compound & symmetry & method & result & measured \\
\hline
FeBr3 & R-3 & r2SCAN+U+rVV10 & rms atomic displacement of iron per Cartesian direction at 0 K 0.049 Å; rms atomic displacement of bromine per Cartesian direction at 0 K 0.049 Å & - \\
rhombohedral IrBa$_{3}$NaO$_{6}$ & R$\bar{3}$c & DFT-r2SCAN & volume per atom 16.1 Å³ per atom & volume = 16.02 Å³/atom (diffraction) \\